Computed values

We ran r2SCAN on ZrHf (space group #187) (pressure: 4.5 GPa) and found that its theoretical bandgap is 0.00 eV.
When Sn4S5Se3 (space group R3m) (-0.75% uniaxial strain along [1-100]) is calculated with PBEsol, the theoretical bandgap is 0.44 eV. Experimentally, unstrained SnS1.25Se0.75 (alloy, P-3m1) has an optical gap of 1.71 eV (300 K, piezoreflectance).
When NiPdSi2 (space group #11) ((001)-plane biaxial strain: +2%) is calculated with r2SCAN, the theoretical bandgap is 0.00 eV.
We ran HSE06@PBE on w-BN (under biaxial strain of +2% in the (11-20) plane, other dimensions fixed) and found that its theoretical bandgap is 6.55 eV. Experiment gives unstrained BN (hexagonal, P63/mmc) a band gap of 6.4 eV (approximate).
We ran PBEsol on Si2GeC (space group Cm) (+2% uniaxial strain along [010], other dimensions held) and found that its theoretical bandgap is 0.00 eV.
When VSnTe4 (space group P2/m) is calculated with HSE06, the theoretical bandgap is 0.00 eV.
We ran LDA (VWN) on ZnHgS2 (space group #156) ((0001)-plane biaxial strain: -3.6%) and found that its theoretical bandgap is 0.15 eV.
When SrK4Se2F2 (space group #123) (uniaxially strained by +2.4% along [001]) is calculated with PBE0@PBE, the theoretical bandgap is 2.88 eV.
We ran PBEsol on RuFe2Pt (space group P4/mmm) (+0.5% biaxial strain in the (001) plane) and found that its theoretical bandgap is 0.00 eV.
When LuLaMgO4 (space group #107) is calculated with HSE06@PBE, the theoretical bandgap is 4.65 eV.
We ran PBE0 on LiAuClI (space group Pmm2) and found that its theoretical bandgap is 3.04 eV.
When Ge5SiP6 (space group #8) (uniaxially strained by +2.4% along [100]) is calculated with PBE0@PBE, the theoretical bandgap is 1.30 eV.
We ran PBE0 on SrBaTi2O6 (space group P4/mmm) (-1% biaxial strain in the (001) plane) and found that its theoretical bandgap is 4.05 eV. In the lab, Ba0.5Sr0.5TiO3 (alloy, Pm-3m) shows an optical gap of 3.05 eV (film, spin-coated at 5500 rpm on Si(100), annealed 850 C, reflectance Tauc plot).
We ran PBE on Sn3Se2Te (space group #139) (under biaxial strain of +2% in the (100) plane, other dimensions fixed) and found that its theoretical bandgap is 0.00 eV.
When CaPd5 (space group P6/mmm) is calculated with vdW-DF-cx, the theoretical bandgap is 0.00 eV.
When AlInCdO4 (space group #74) ((001)-plane biaxial strain: +1.5%) is calculated with PBE, the theoretical bandgap is 1.35 eV.
When HfZrS4 (space group #59) is calculated with LDA, the theoretical bandgap is 0.57 eV.
When Sn8C5Ge3 (space group #6) (pressure: 10 GPa) is calculated with r2SCAN, the theoretical bandgap is 0.00 eV.
We ran LDA (VWN) on a 2D slab of Zr2S3Se and found that its theoretical bandgap is 0.86 eV.
When I-AuBr (space group I41/amd) is calculated with PBE+D3(BJ), the theoretical bandgap is 1.74 eV.
We ran optB88-vdW on Sn3TeSe5 (space group #156) and found that its theoretical bandgap is 0.00 eV.
We ran HSE06@PBE on Sn5CaBa4O15 (space group #123) and found that its theoretical bandgap is 2.60 eV.
When W2SSeTe2 (space group P3m1) is calculated with rev-vdW-DF2, the theoretical bandgap is 0.44 eV.
When Na4TeO5 (space group #2) is calculated with HSE06@PBE, the theoretical bandgap is 3.60 eV.